Calculated properties

Q: What does r2SCAN give for LaMoO4 [C2/c]?
A: The mean atomic volume is 13.8 Å^3/atom.

Task: estimate the HSE06 result for Ti2HfC [P63/mmc].
Answer: mean atomic volume 15.3 Å^3/atom

Experimentally, Zr3O (R-3c) has a volume of 17.83 Å³/atom (diffraction).
Q: What does r2SCAN give for Zr3O [R-3c]?
A: The mean atomic volume is 18.0 Å^3/atom.

Task: estimate the PBEsol result for Y3GaO6 [R3].
Answer: mean atomic volume 12.9 Å^3/atom

Task: estimate the PBEsol result for ordered In0.6Al0.4As [R3m] (+4.5% uniaxial strain along [0001]).
Answer: mean atomic volume 26.6 Å^3/atom

Q: What does bond-order (force field) give for Cd6Te5Se [Cm] (+1.5% biaxial strain in the (010) plane)?
A: The mean atomic volume is 33.5 Å^3/atom.

Q: What does r²SCAN+D3(BJ) give for RbBa2TaO5 [Immm] (+0.8% biaxial strain in the (010) plane)?
A: The mean atomic volume is 17.8 Å^3/atom.

Task: estimate the r2SCAN result for Mg3CuNi2In3 [P-62m].
Answer: mean atomic volume 17.0 Å^3/atom

Task: estimate the SCAN+rVV10 result for Cd2B [P-3m1].
Answer: mean atomic volume 15.8 Å^3/atom

Q: What does vdW-DF2 give for ordered Cs0.5Rb0.5NaS [P4mm]?
A: The mean atomic volume is 30.6 Å^3/atom.

Q: What does WC give for CdTlAsSe [R3m]?
A: The mean atomic volume is 29.2 Å^3/atom.

Task: estimate the PET-OMAD-S (machine-learned potential) result for Al2GeSe [I-42d].
Answer: mean atomic volume 23.7 Å^3/atom

Q: What does vdW-DF2 give for WSi2C3 [Imm2] (+1.5% uniaxial strain along [001])?
A: The mean atomic volume is 12.2 Å^3/atom.

Task: estimate the EAM (force field) result for TaAlCu4 [F-43m].
Answer: mean atomic volume 13.6 Å^3/atom

Q: What does CHGNet 0.3.0 (machine-learned potential) give for La2FeZnO6 [R-3]?
A: The mean atomic volume is 12.4 Å^3/atom.

Q: What does LDA give for Sr2PdZn [R3m]?
A: The mean atomic volume is 30.1 Å^3/atom.